Calculated properties

Stillinger-Weber (force field) gives Cd2ZnS2Se (space group Imm2) (uniaxial [100] strain of +3%) a volume per atom of 24.5 Å³ per atom.
DFT-LDA predicts that Ge3Si5 (space group Cm) (at 8 GPa) has a volume per atom of 19.1 Å³ per atom.
GGA-PBEsol predicts that PbBiFeTiO6 (space group Imm2) (biaxially strained by +2% in the (001) plane) has a volume per atom of 13.2 Å³ per atom.
SevenNet-l3i5 (machine-learned potential) gives Hf3Al3C5 (space group P6_3/mmc) a volume per atom of 12.0 Å³ per atom.
In the lab, Rh2P (Fm-3m) shows a volume of 13.90 Å³/atom (diffraction). r²SCAN gives antifluorite dirhodium phosphide a volume per atom of 14.1 Å³ per atom.
PBE+U predicts that Na2Co2SO6 (space group P-1) has a volume per atom of 11.0 Å³ per atom.
PET-OMAD-S (machine-learned potential) predicts that Sn4PbGeS6 (space group C2/m) has a volume per atom of 23.2 Å³ per atom.
GGA-PBEsol predicts that Si5C4Ge (space group R3m) (remark: doubtful: the cell's symmetry or starting geometry may have kept it from a lower structure) has a volume per atom of 12.0 Å³ per atom.
r2SCAN+D3(BJ) gives WMo3S4Se4 (space group P3m1) (biaxially strained by -1% in the (0001) plane) a volume per atom of 18.8 Å³ per atom.
As measured, PbSe (Fm-3m) has a volume of 28.45 Å³/atom (120 K, diffraction). MS2 gives rock-salt lead(II) selenide a volume per atom of 28.6 Å³ per atom.
GFN1-xTB (tight binding) gives Mo4Se5S3 (space group Cm) (uniaxial [010] strain of -0.5%) a volume per atom of 19.1 Å³ per atom.
GGA-PBEsol gives WMoSi2C4 (space group P3m1) (ordered, space group P3m1, 20% unlike pairs) a volume per atom of 11.4 Å³ per atom.
r²SCAN predicts that K2TaNbO6 (space group Pm) (-0.75% biaxial strain in the (001) plane) has a volume per atom of 12.8 Å³ per atom.
GGA-PBE gives InAlAs2 (space group Pmn21) a volume per atom of 26.3 Å³ per atom.
GGA-PBE gives GeSiC2 (space group P3m1) (biaxially strained by -1% in the (0001) plane) a volume per atom of 11.1 Å³ per atom.
DFT-LDA gives BaGeCO (space group P3m1) a volume per atom of 16.8 Å³ per atom.
PET-OMAD-S (machine-learned potential) gives TaMo3 (space group Cmmm) a volume per atom of 15.8 Å³ per atom.
PET-OMAD-S (machine-learned potential) predicts that zirconium(IV) sulfide (space group Fm-3m) has a volume per atom of 19.6 Å³ per atom.
SevenNet-l3i5 (machine-learned potential) predicts that MgZn2S3 (space group Cc) has a volume per atom of 21.2 Å³ per atom.
PET-OMat-S+D3(BJ) (machine-learned potential) predicts that Ge4SSe7 (space group C2) (remark: doubtful: it relaxed to a cell whose proportions differ from the given one's by over 8%) has a volume per atom of 25.7 Å³ per atom.
MACE-MPA-0 (machine-learned potential) gives GaAlP2 (space group P3m1) (uniaxial [0001] strain of +1.5%) a volume per atom of 21.1 Å³ per atom.
PET-MAD-S 1.6 (machine-learned potential) gives InAl5P6 (space group Pmm2) a volume per atom of 21.3 Å³ per atom.
DFT-LDA predicts that Heusler MnNi2Si has a volume per atom of 10.7 Å³ per atom.
r²SCAN predicts that Ba2PbSnO6 (space group P4/mmm) (+1% biaxial strain in the (001) plane) has a volume per atom of 15.2 Å³ per atom.
rigid-ion Morse (force field) gives Ba2SrSn3O9 (space group P4/mmm) (biaxially strained by -3% in the (001) plane) a volume per atom of 13.3 Å³ per atom.
When La2O3 (Ia-3) is measured, the volume is 18.62 Å³/atom (diffraction). WC predicts that hexagonal La2O3 (space group P-3m1) has a volume per atom of 16.0 Å³ per atom.
Experimentally, La (Fm-3m) has a volume of 37.30 Å³/atom (diffraction). MACE-MPA-0 (machine-learned potential) gives lanthanum (space group Im-3m) a volume per atom of 38.6 Å³ per atom.
GGA-PBE gives GeSiO4 (space group I-4) (-3% uniaxial strain along [100]) a volume per atom of 15.5 Å³ per atom.
SevenNet-0 (machine-learned potential) gives Hf2ZrSiO8 (space group I-4m2) a volume per atom of 12.3 Å³ per atom.
PBE+D3(BJ) gives CoSnH3 (space group Cmcm) a volume per atom of 10.0 Å³ per atom.
PBE+D4 gives lithium hexafluorophosphate (space group R-3) (biaxially strained by +3% in the (0001) plane) a volume per atom of 11.5 Å³ per atom.
GGA-PBEsol gives Pt2In3Ga (space group P-4m2) (pressurized to 3 GPa) a volume per atom of 20.1 Å³ per atom.